At the MACE-MPA-0+D3(BJ) (machine-learned potential) level, trigonal Li2HfBr6 (P-31m, No. 162) shows a formation enthalpy of -1.80 eV/atom.
According to r2SCAN meta-GGA, hexagonal MnAl6Pb2 (P-62m, No. 189) has a net magnetic moment μ of 0.12 Bohr magnetons per atom.
According to r2SCAN meta-GGA, Hf2ReRh (P4/mmm) has a volume per atom of 17.2 Å3/atom.
According to r2SCAN meta-GGA, triclinic Ni6Cu2Sn4BiSb (P1, No. 1) has a near-Fermi-level density of states (DOS, window half-width ≈ 0.4 eV) of 0.447 states/eV per atom.
According to GGA-PBEsol, tetragonal TiNiCo2 (P4/mmm, No. 123) (pressure: 2.5 GPa) has a volume per atom of 11.0 Å3/atom.
At the HSE06 hybrid DFT level, cubic Ba2MgMnO6 (Fm-3m, No. 225) shows a maximum spin magnetic moment on a single atom of 2.966 Bohr magnetons.
According to GGA-PBEsol, monoclinic Li2HgSiSSe3 (Cm, No. 8) (Cm configuration, 50% heteroatomic pairs) has a formation enthalpy of -0.75 eV/atom.
According to r2SCAN meta-GGA, Ti2Nb2MoNi (P4mm) has a unit-cell parameter a of 3.147 Å, a cell parameter along the c axis of 9.583 Å, a ρ_calc of 7.633 g/cm³, an average nearest-neighbor distance ⟨dNN⟩ of 2.694 Å, a distance from niobium to the closest atom in its first coordination shell of 2.683 Å and a largest Nb–ligand distance in the first coordination shell of 3.362 Å.
According to DFT-LDA, scheelite zirconium germanate has a theoretical Eg of 3.83 eV.
At the PBEsol+DMFT level, rhombohedral PdZnO2 (R-3m, No. 166) (+1.8% shear deformation between [1-100] and [0001]) shows a largest long-lived d-shell local moment in the paramagnetic state of 0.070 Bohr magnetons, a largest instantaneous d-electron local moment of 0.945 Bohr magnetons and a mass enhancement m*/m of 1.074.
According to GGA-PBEsol, Co6PdRu (Pmm2) has a formation enthalpy of 0.14 eV/atom.
According to GAM, monoclinic MnNb4 (C2/m, No. 12) has a theoretical Eg of 0.00 eV.
At the PET-OMat-S (machine-learned potential) level, hexagonal Y2Cu2Te (P-6m2, No. 187) shows a min. optical phonon freq. at Γ (imag. as negative) of 82.53 1/cm.
At the PET-OMAD-S (machine-learned potential) level, tetragonal LaOs2Hg2C (P4/mmm, No. 123) shows a formation enthalpy of 0.08 eV/atom.
According to GGA-PBEsol, hexagonal scandium monosulfide (P63/mmc, No. 194) has a volume per atom of 17.4 Å3/atom. In the lab, ScS (Fm-3m) shows a volume of 17.23 Å³/atom (diffraction).
At the r2SCAN meta-GGA level, antiperovskite Sr3SnO shows a unit-cell parameter a of 5.153 Å, a ρ_calc of 4.825 g/cm³, an average nearest-neighbor distance ⟨dNN⟩ of 2.790 Å, a distance from tin to the closest atom in its first coordination shell of 3.644 Å and a largest Sn–ligand distance in the first coordination shell of 3.644 Å. In experiments on it, a = 5.139 Å (cubic antiperovskite, single crystal, literature diffraction value) and the density is 4.78 g/cm³ (perovskite type).